First-principles data

r2SCAN+U with independent particles and HSE06's gap gives orthorhombic FeYO₃ (DFT+U geometry obtained with the r2SCAN functional) an electronic permittivity of 4.72. In the lab, CoRbF3 (Pm-3m) shows an electronic permittivity of 2.18 (infrared reflectivity fit). DFT-PBEsol predicts that perovskite CoRbF₃ (DFT+U geometry obtained with the r2SCAN functional) (remark: on the structure from r²SCAN+U) has an electronic permittivity of 3.36. DFT (LDA) predicts that V₄Ba₃O₁₃ [C2/c, no. 15] has an electronic permittivity of 3.70. As measured, InAs (F-43m) has an electronic permittivity of 12.25 (300 K). DFT-HSE06 predicts that InAs has an electronic permittivity of 12.3. HSE06+D3 predicts that tremolite (Ca₂Mg₅Si₈O₂₄H₂) has an electronic permittivity of 2.59. revPBE gives rhombohedral B₄C [R-3m, no. 166] an electronic permittivity of 8.30. r2SCAN0 predicts that dolomite (CaMgC₂O₆) has an electronic permittivity of 2.53. PBE+D3 gives eulytine (Bi₄Si₃O₁₂) an electronic permittivity of 4.29. Experimentally, SrF2 (Fm-3m) has an electronic permittivity of 2.07 (on a single crystal). B3LYP predicts that fluorite-type SrF₂ has an electronic permittivity of 2.08. Measurements on ZnS (zincblende, F-43m) find an electronic permittivity of 5.07. DFT-r2SCAN gives wurtzite ZnS [P63mc] an electronic permittivity of 5.38. Measurements on Bi2O2Se (I4/mmm) find an electronic permittivity of 13.3 (single crystal, in the basal plane, infrared reflectivity fit). r2SCAN with independent particles and r2SCAN's gap gives Bi₂O₂Se [I4/mmm, no. 139] (structure relaxed at the r²SCAN level) an electronic permittivity of 10.9. Experimentally, AgBr (Fm-3m) has an electronic permittivity of 4.6 (from n squared). RPBE predicts that bromargyrite (AgBr) has an electronic permittivity of 5.39.